First-principles data

HSE06 hybrid DFT gives hexagonal InGaO3 [P63/mmc] (at 3 GPa) (remark: without LO-TO splitting) a highest Γ-point phonon frequency of 696 1/cm.
PET-OMAD-S (machine-learned potential) gives Heusler YPd2Sn a volume per atom of 18.7 Å3/atom. As measured, YPd2Sn (Fm-3m) has a volume of 18.81 Å³/atom (diffraction).
r2SCAN meta-GGA gives hexagonal zirconium monoxide [P-62m] (strained +1.8% in shear between [0001] and [1-100]) a mean nearest-neighbour distance of 2.177 Å, a shortest O–neighbor distance in the first coordination shell of 2.144 Å and a longest O–neighbour distance in the first coordination sphere of 2.283 Å.
vdW-DF3-opt2 predicts that tetragonal Ga2S2Se [I41md] has a volume per atom of 24.5 Å3/atom.
DFT-LDA gives rhombohedral Zr2PtNiGe2 [R3m] a reciprocal of the direction-averaged inverse hole effective mass of 0.708 m0.
r2SCAN meta-GGA gives TiRuAl2 [Fm-3m] a calculated band gap of 0.00 eV.
DFT (PBEsol) gives Cs2Na2Mg4SbAs3 [I4mm] (-3.6% biaxial strain in the (001) plane, other dimensions held) a minimum optical phonon frequency ω_min at the Γ point (imaginary modes negative) of 56.87 1/cm.
HISS+SOC gives orthorhombic zirconium monogermanide [Cmcm] a calculated band gap of 0.00 eV. Measurements on ZrGe (Pnma) find a band gap of 0 eV (metallic, no gap).